DFT results

## Cu2NiSn (Pm), uniaxial [100] strain of -0.5%
GGA-PBE results
mean atomic volume: 14.2 Å³ per atom
measured: unstrained Cu2NiSn (Fm-3m): volume = 13.26 Å³/atom (diffraction)

## ordered Ge0.75Si0.25 (P3m1), uniaxial [11-20] strain of +3.6%
PET-OMAD-S (machine-learned potential) results
mean atomic volume: 22.4 Å³ per atom

## NiAs-type aluminum monophosphide (P63/mmc)
GFN1-xTB (tight binding) results
mean atomic volume: 17.6 Å³ per atom

## carbon (Fmmm)
GFN1-xTB (tight binding) results
mean atomic volume: 8.6 Å³ per atom
measured: volume = 8.74 Å³/atom (diffraction)

## SbTaO4 (Cmmm)
GGA-PBEsol results
mean atomic volume: 13.4 Å³ per atom
measured: SbTaO4 (Pnna): volume = 13.37 Å³/atom (diffraction)

## ordered Zr0.5Ti0.5O2 (P-4m2), under 4 GPa
GGA-PBEsol results
mean atomic volume: 10.1 Å³ per atom

## AlBN2 (P-3m1)
rev-vdW-DF2 results
mean atomic volume: 12.4 Å³ per atom

## ordered Al0.5In0.5Sb (P-4m2)
PET-OMAD-S (machine-learned potential) results
mean atomic volume: 31.7 Å³ per atom

## Ga2AlPAs2 (Pm), -1% biaxial strain in the (001) plane
SevenNet-0 (machine-learned potential) results
mean atomic volume: 22.4 Å³ per atom

## ordered Ge0.625Si0.375 (P3m1), under 1 GPa
GFN1-xTB (tight binding) results
mean atomic volume: 23.1 Å³ per atom

## ferroelectric sodium nitrite, -3.6% isotropic strain within the (100) plane
LDA results
mean atomic volume: 11.8 Å³ per atom
measured: unstrained NaNO2 (Imm2): volume = 13.83 Å³/atom (diffraction)

## ordered Hf0.2Ti0.8N (C2/m)
GGA-PBEsol results
mean atomic volume: 9.8 Å³ per atom